Computed values

wurtzite CdSe was studied in r2SCAN+rVV10, where its κ_ph,a (300 K, r2SCAN BTE) equals 5.11 W m-1 K-1, its κ_L along b at 300 K (r2SCAN, phonon BTE) equals 5.11 W m-1 K-1, its c-axis κ_lat at 300 K from first-principles Boltzmann transport (r²SCAN) equals 5.73 W m-1 K-1, its cutoff MFP giving half of the total lattice thermal conductivity at 300 K by the BTE with the r2SCAN meta-GGA equals 73.7 nm, its κ_L (avg., isotopically pure, 300 K, r2SCAN-BTE) equals 5.42 W m-1 K-1 and its proportion of heat-carrying phonon scattering due to four-phonon interactions in an r2SCAN BTE calculation at 300 K equals 44.6 %. In experiments on CdSe (P63mc), the thermal conductivity is 6.2 W/(m K) (hexagonal, point group 6mm, single crystal, in the basal plane, 293 K) and the thermal conductivity is 6.9 W/(m K) (hexagonal, single crystal, along c).
LuTiO₃ perovskite was studied in Boltzmann equation in r2SCAN+U, where its wave-like tunneling fraction of the lattice thermal conductivity at 300 K from the Boltzmann transport equation with r2SCAN+U equals 11.09 % and its mode-averaged phonon linewidth normalized by frequency at 300 K in r2SCAN with a Hubbard U correction equals 2.5 %.
Within r²SCAN, a (130)-oriented surface of TmMn₆Al₆ [Imm2, no. 44] is found to have a work function Φ of 4.32 eV.
Within r2SCAN+rVV10, Ba₃Ag₂ [I4/mmm, no. 139] is found to have a transport spin polarization (negative if minority spins dominate) of 0.00 %, a √⟨v_F²⟩ of 4.21 10⁵ m/s, a lowest Drude plasma frequency in any crystal direction of 3.23 eV, a resistivity × mean free path (ρλ) of 19.4 10⁻¹⁶ Ω m², a ρλ figure of merit along the optimum axis of 18.2 10⁻¹⁶ Ω m² and a highest ρλ among the transport axes of 22.3 10⁻¹⁶ Ω m².
Within r²SCAN, Ti₅C₃As₂ [R3̄m, no. 166] is found to have a shear elastic modulus of 91 GPa and an elastic modulus of 236 GPa.
Within DD-RSH-CAM, TiO₂ [P3̄m1, no. 164] is found to have a computed DD-RSH-CAM minimum direct gap minus fundamental gap of 0.28 eV.
La₆TbSe₈ [Fm3̄m, no. 225] was studied in r2SCAN+rVV10, where its mass density equals 6.09 g/cm^3, its E_compound − E_competing phases equals 12 meV atom⁻¹ and its electronic DOS g(E_F) equals 0.45 per eV per atom.
Within Boltzmann equation in r2SCAN, La₆IrO₁₂ [R3̄, no. 148] is found to have a coherence fraction κ_C/(κ_P + κ_C) at 300 K from r2SCAN BTE calculations of 9.36 % and a r2SCAN Boltzmann-equation mean phonon linewidth relative to frequency at 300 K of 2.47 %.
Within r2SCAN, Reuss's bound at 300 K, MgTi3N4 [Cmmm] is found to have a bulk modulus (Reuss bound) at 300 K calculated with r²SCAN of 248.7 GPa.
Within r²SCAN, Mn4FeGa [C2/m] is found to have a K_0 of 99 GPa.
Within G0W0 from PBEsol, Na2N2F [R-3m] (start: PBEsol) is found to have a G0W0 quasiparticle weight at the Fermi level (PBEsol starting point) of 0.474, a band narrowing at E_F from PBEsol to G0W0 of 10 % and a PBEsol+G0W0 occupied QP bandwidth of 0.53 eV.
Within r²SCAN, Th2S3-type Ti₂O₃ is found to have a K_0 of 259 GPa. In the lab, it shows a bulk modulus of 258.3 GPa (powder, synchrotron X-ray diffraction under pressure).